{"formula": "nantokite (copper(I) chloride)", "case": "(1 1 0) surface plane, 9.4 Å thick film", "xc": "GGA-PBEsol", "specific surface energy [J/m2]": 0.0}
{"formula": "monoclinic rubidium palladium nickel sulfide Rb4Pd3Ni3S8", "sg": "C2", "case": "Ga at the Ni position (site 3 of 3), 1/6 substitution", "xc": "r²SCAN", "a-axis lattice constant [Å]": 5.861, "lattice constant b [Å]": 27.51, "c-axis lattice parameter [Å]": 6.094, "avg. dopant–NN distance (4 neighbors) [Å]": 2.339, "change in cell volume per atom [%]": 1.623}
{"formula": "D019 ZrNi3", "case": "neutral Ni vacancy, 24-atom simulation cell", "xc": "r²SCAN", "average DOS within approximately ±0.4 eV of the Fermi level [states/eV per atom]": 0.381}
{"formula": "orthorhombic indium gallium nitride InGa2N3", "sg": "Cmc21", "xc": "SevenNet-0 (machine-learned potential)", "formation energy from the elements [eV/atom]": -0.3}
{"formula": "zinc-blende HgSe", "sg": "F-43m", "case": "(110) surface, 8.8 Å film", "xc": "SevenNet-0 (machine-learned potential)", "specific surface energy [J/m2]": 0.1}
{"formula": "LiF", "sg": "Fm-3m", "observed": "formation enthalpy = -612.1 kJ/mol (cubic, 298 K)", "xc": "r²SCAN", "formation energy from the elements [eV/atom]": -3.2}
{"formula": "orthorhombic intermetallic Fe2Ni (1 1 0) surface", "sg": "Cmme", "case": "4.6 Å thick film", "xc": "r²SCAN", "net magnetization [μB per atom]": 2.2}
{"formula": "BaZrO3", "sg": "I4/mcm", "observed": "BaZrO3 (Pm-3m): volume = 14.73 Å³/atom (diffraction)", "xc": "LDA", "average volume per atom [A^3/atom]": 14}